{"compound": "In₃Al₂GaP₅As", "space_group": "P1", "method": "PET-OMAD-S (machine-learned potential)", "volume [Å³ per atom]": 23.1}
{"compound": "Sr₆Ca₅La₃", "space_group": "Pm", "method": "PET-OMAD-S (machine-learned potential)", "volume [Å³ per atom]": 43.3}
{"compound": "zinc-blende SiGe", "space_group": "F-43m", "method": "PET-OMAD-S (machine-learned potential)", "volume [Å³ per atom]": 21.2}
{"compound": "Cd₂HgSeTe₂", "space_group": "Imm2", "method": "PET-MAD-S 1.6+D3(BJ) (machine-learned potential)", "volume [Å³ per atom]": 32.6}
{"compound": "B20 NiSi", "space_group": "P213", "measured": "NiSi (Pnma): volume 12.09 Å³/atom (diffraction)", "method": "r²SCAN", "volume [Å³ per atom]": 11.1}
{"compound": "ordered ZnTe₀.₇₅Se₀.₂₅", "space_group": "Amm2", "method": "PET-OMAD-S (machine-learned potential)", "volume [Å³ per atom]": 26.6}
{"compound": "SrPb₂BaHF₇", "space_group": "Amm2", "method": "SevenNet-0 (machine-learned potential)", "volume [Å³ per atom]": 18.1}
{"compound": "WC-type molybdenum phosphide", "measured": "volume 14.35 Å³/atom (diffraction)", "method": "SevenNet-0 (machine-learned potential)", "volume [Å³ per atom]": 14.6}
{"compound": "Tl₂As₂TiS₆", "space_group": "P3̄", "method": "GGA-PBE", "volume [Å³ per atom]": 25.5}
{"compound": "ordered SnTe₀.₇₅Se₀.₂₅", "space_group": "Pm3̄m", "method": "GGA-PBE", "volume [Å³ per atom]": 31.7}
{"compound": "ordered Al₀.₈Ga₀.₂P₀.₆As₀.₄", "space_group": "Cm", "method": "MACE-MPA-0 (machine-learned potential)", "volume [Å³ per atom]": 21.8}
{"compound": "ordered In₀.₅Ga₀.₅N", "space_group": "Pmc2₁", "method": "GGA-PBE", "volume [Å³ per atom]": 13.8}